DFT results

ordered Mg0.2Zn0.8O in P21
functional: r²SCAN
theoretical band gap: 1.80 eV
experiment: Mg0.2Zn0.8O (alloy, wurtzite, P63mc): optical gap = 3.75 eV (film, 300 K, nominal composition, Mg fraction 0.1725 by EDX, Tauc plot of absorption)

Gd2S3-type Y2O3
functional: HSE06
theoretical band gap: 4.27 eV
experiment: Y2O3 (cubic, Ia-3): band gap = 5.6 eV

Föppl-structure Li2O2
functional: r2SCAN+rVV10
theoretical band gap: 2.81 eV
experiment: optical gap = 3.0 eV (powder, 295 K, UV/Vis diffuse reflectance)

Lu2O3 in C2/c
functional: HSE06
theoretical band gap: 4.73 eV
experiment: Lu2O3 (Ia-3): band gap = 5.5 eV (optical edge)

Al2V2S5 in R3m
functional: HSE06
theoretical band gap: 1.80 eV

Ca2Th4P5 in P-3m1
functional: PBEsol
theoretical band gap: 0.00 eV

LiCaCuSiS4 in I-4
functional: r²SCAN
theoretical band gap: 1.93 eV

RbNb3O8 in P21/m
functional: HSE06
theoretical band gap: 4.86 eV

RuGaAl in Fdd2
functional: HSE06
theoretical band gap: 0.60 eV

Zn3BeTe4 in P-43m
functional: r²SCAN
theoretical band gap: 2.29 eV

Sr3SnS4 in Pmm2
functional: r2SCAN+rVV10
theoretical band gap: 0.89 eV

As2TeO8 in P21/c
functional: HSE06
theoretical band gap: 3.34 eV

SrYZr2N4 in R-3m
functional: r²SCAN
theoretical band gap: 0.00 eV

Re2OsIr in P-6m2
functional: r²SCAN
theoretical band gap: 0.00 eV

Rb3Ag in P21/m
functional: r²SCAN
theoretical band gap: 0.00 eV

BeTe in P42/mnm
functional: HSE06
theoretical band gap: 2.68 eV
experiment: BeTe (zincblende, F-43m): band gap = 2.7 eV

TiGe2O6 in P42/mnm
functional: HSE06
theoretical band gap: 3.27 eV

BaGa4O7 in C2/c
functional: HSE06
theoretical band gap: 4.25 eV

CdPt3O7 in R-3
functional: HSE06
theoretical band gap: 3.04 eV

double perovskite Ba2ScTaO6
functional: an optimally tuned hybrid with spin-orbit coupling
theoretical band gap: 5.20 eV
experiment: band gap = 4.66 eV (powder, diffuse reflectance)

Si17C18 in R3
functional: DD-RSH-CAM
theoretical band gap: 3.08 eV

SeO2 in P42/mbc
functional: DD-RSH-CAM with spin-orbit coupling
theoretical band gap: 6.56 eV

Be3SeS2 in Cmc21
functional: HSE06
theoretical band gap: 4.40 eV

Cu3SiS4 in I-42m
functional: r²SCAN
theoretical band gap: 0.00 eV

ScSbO4 in Pnc2
functional: HSE06
theoretical band gap: 4.31 eV

SiO2S in R-3m
functional: HSE06
theoretical band gap: 4.03 eV

CuBe2AlSe4 in I-4
functional: HSE06
theoretical band gap: 3.01 eV

galena (PbS) in Fm-3m
functional: HSE06
theoretical band gap: 0.85 eV
experiment: band gap = 0.42 eV (300 K)

Fe7Ni5 in Cmmm
functional: r²SCAN
theoretical band gap: 0.00 eV

In3SnO6 in Cmc21
functional: r²SCAN
theoretical band gap: 0.00 eV

AgPtRhO4 in P2/m
functional: HSE06
theoretical band gap: 2.73 eV

Al2SeO6 in P321
functional: HSE06
theoretical band gap: 4.60 eV